Simulation summary

compound & symmetry & case & functional & mean atomic volume [Å3/atom] & experiment \\
\hline
V3Ga & P63/mmc & - & GGA-PBE & 14.0 & - \\
AgNiSeTe & R3m & at 12 GPa & GGA-PBEsol & 17.1 & - \\
rock-salt TiN & - & +1% uniaxial strain along [001] & rSCAN & 9.5 & unstrained TiN (Fm-3m): volume = 9.51 Å³/atom (diffraction) \\
MoP & Fm-3m & - & WC & 14.9 & MoP (P-6m2): volume = 14.35 Å³/atom (diffraction) \\
Li2 Nb1 O6 Ta1 & P4/m & at 6 GPa & GGA-PBE & 11.1 & - \\
Ta3V & Cmmm & - & GGA-PBE & 17.2 & - \\
α-MnSO$_{4}$ & - & spins alternating (001) planes & GGA-PBEsol & 12.0 & MnSO4 (Cmcm): volume = 12.09 Å³/atom (diffraction) \\
ordered Al$_{0.5}$Ga$_{0.5}$N & P3m1 & - & GGA-PBEsol & 10.9 & - \\
Ag5 Bi3 Sb4 & Pmm2 & - & GGA-PBEsol & 24.2 & - \\
perovskite KNiF$_{3}$ & Pm$\bar{3}$m & - & MACE-MPA-0 (machine-learned potential) & 13.5 & - \\
Al1 B2 Ga3 N6 & Cm & - & rev-vdW-DF2 & 11.6 & - \\
Ga3 N5 Y2 & Immm & - & GGA-PBEsol & 11.6 & - \\
Al1 As3 Ga1 In1 & Imm2 & -0.5% uniaxial strain along [010] & PET-OMat-S (machine-learned potential) & 25.5 & - \\
Cd1 Mg6 Se3 Te4 & R3m & - & r²SCAN & 30.6 & - \\
Ba3Ti2SnO9 & Amm2 & +1.6% uniaxial strain along [001] & GGA-PBE & 13.7 & - \\
Sb2 Te3 & R$\bar{3}$m & +1% biaxial strain in the (0001) plane & PET-OMat-S+D3(BJ) (machine-learned potential) & 32.0 & unstrained Sb2 Te3 (R-3m): volume = 31.24 Å³/atom (diffraction) \\